DFT results

trigonal BaMg2FeH8 (P-3m1), Cu-on-Mg substitution (CuMg), 1 in every 6 substituted
functional: r2SCAN+rVV10
net spin magnetization integrated over the cell: 1 Bohr magnetons
largest atomic spin magnetic moment: 0.275 Bohr magnetons

Ca2GeP2 (Cmc21), neutral P vacancy (5-fold site), 30-atom cell, from the pure elements
functional: PBEsol
E_f: 1.6 eV

monoclinic La3Pt2Cu4(110) (C2/m), 7.9 Å thick film
functional: HSE06
work function φ: 3.1 eV

InGaAlAs3 (C2)
functional: SCAN0
calculated max. energy gap near EF: 2.165 eV
calculated highest occupied to lowest unoccupied eigenvalue gap: 2.165 eV

orthorhombic Ta6WMo5 (Immm)
functional: PET-OMAD-S (machine-learned potential)
bulk modulus B: 218 GPa

monoclinic Zr6B2CS3 (C2/m)
functional: HSE06
calculated VBM–CBM gap: 0.0 eV

monoclinic Ni2Au2In (C2/c), Ag-on-Au substitution (AgAu) (next to 2 Au, 2 In and 6 Ni), 1 in every 12 substituted
functional: HSE06
substitution energy: 0.3 eV

Sb4STe5, P-on-Te substitution (PTe) (site 3 of 3) in a sheet, 1 in every 10 substituted
functional: r2SCAN
remark: doubtful
substitution energy: 1.1 eV

monoclinic Mg2ZnO3 (P2/m)
functional: SevenNet-l3i5+D3(BJ) (machine-learned potential)
bulk modulus B: 161 GPa

tetragonal Rb2KPdF6 (I4/m, No. 87), neutral potassium on the rubidium site, 30-site supercell
functional: r2SCAN
mean outward displacement of first-shell atoms from the defect site: -0.040 Å
largest displacement magnitude among host-lattice atoms: 0.083 Å

hexagonal CaNi2Zn3 (P6/mmm), Fe-on-Ni substitution (FeNi), 1 in every 12 substituted
functional: r2SCAN
substitution energy: 1.1 eV

orthorhombic BaNiO2(100) (Cmcm), 8.4 Å thick film
functional: GAM
remark: doubtful: it includes the strain energy of another functional's geometry
surface energy: 1.2 J/m^2

Tl2WCl4Br2 (C2/m), (110) surface, 11.4 Å film
functional: rev-vdW-DF2
near-Fermi-level density of states (DOS, window half-width ≈ 0.2 eV): 1.144 states/eV per atom

hexagonal Mg2Al3B10 (P6/mmm), Ga-on-Al substitution (GaAl) (site 1 of 2), x_Ga = 16.7%
functional: HLE17
near-Fermi-level density of states (DOS, window half-width ≈ 0.4 eV): 0.108 states/eV per atom

monoclinic CoNi2(001) (C2/c), 12.0 Å thick film
functional: r2SCAN
net magnetization: 1.1 μB/atom

tetragonal cadmium monosulfide (CdS) (P42/mnm), (101) slab, 10.7 Å thick film
functional: BEEF-vdW
electron affinity: 4.5 eV
measured: CdS (P63mc): electron affinity = 4.5 eV (n-type)

monoclinic Y4SiSeS2 (P2/m), Lu-on-Y substitution (LuY) (next to 3 S, 1 Se and 2 Si), 1 in every 16 substituted
functional: HSE06
near-Fermi-level density of states (DOS, window half-width ≈ 0.4 eV): 0.274 states/eV per atom

In2PAs (Pmc21)
functional: HSE06
calculated minimum direct energy gap: 0.971 eV

monoclinic In2Ga3As3Sb2 (Cm), Te-on-As substitution (TeAs) (site 1 of 3), 1 in every 9 substituted
functional: r2SCAN
remark: doubtful
substitution energy: 0.3 eV

wurtzite-derived Mg2PN3, Co-on-P substitution (CoP), x_Co = 8.33%
functional: r2SCAN+rVV10
remark: doubtful
calculated max. energy gap near EF: 2.525 eV
measured: undoped Mg2PN3 (Cmc21): band gap = 5.3 eV (powder, N K-edge X-ray emission and absorption spectroscopy)

monoclinic Nb3Ni5Sb5 (C2)
functional: r2SCAN
electron effective mass m*: 0.81 mₑ

Y3Sc2AlN6 (C2/m), (010) surface, 14.7 Å film
functional: PBEsol
surface energy: 2.4 J/m^2

tetragonal Sr3CaZn2 (P4mm)
functional: PBEsol
atomic volume: 34 Å3/atom

trigonal Sn3As2S6 (P-3)
functional: PBEsol
Voigt–Reuss–Hill shear modulus: 11.80 GPa
Young's modulus (Voigt–Reuss–Hill average): 32.07 GPa
elastic tensor component C11: 50.72 GPa
elastic tensor component C12: 33.42 GPa
elastic tensor component C13: 27.83 GPa
elastic tensor component C33: 61.46 GPa

trigonal Pt3ZrTeSe7 (P3m1), P-on-Se substitution (PSe) (site 7 of 7), 1 in every 21 substituted
functional: HSE06+D3(BJ)
substitution energy: 0.1 eV

orthorhombic Rb2KOCl (Cmcm)
functional: SevenNet-l3i5 (machine-learned potential)
bulk modulus B: 16 GPa

orthorhombic Co2VSiGe (Cmcm)
functional: PBEsol
net magnetization: 0.1 μB/atom

rhombohedral Ga5N2As2Sb(11-20) (R3m), 5.6 Å thick film
functional: r2SCAN+D3(BJ)
surface energy: 0.5 J/m^2

Na2Li4W3O12 (P-1)
functional: PBEsol
formation energy per atom: -2.2 eV/atom

tetragonal La5Pd2Au (I4/mcm), neutral Pd vacancy defect (VPd), 32-atom simulation cell
functional: MS-B86bl
near-Fermi-level density of states (DOS, window half-width ≈ 0.4 eV): 1.132 states/eV per atom

Mo5Ge3C (P63/mcm), Pb substituting for Mo (8-fold site), 1 in 20
functional: r2SCAN+rVV10+SOC
near-Fermi-level density of states (DOS, window half-width ≈ 0.4 eV): 0.687 states/eV per atom

trigonal Y2ZrZn3 (P-3m1), neutral Zr-on-Zn antisite defect (ZrZn) (8-fold site), 36-atom simulation cell
functional: HSE06
near-Fermi-level density of states (DOS, window half-width ≈ 0.4 eV): 0.653 states/eV per atom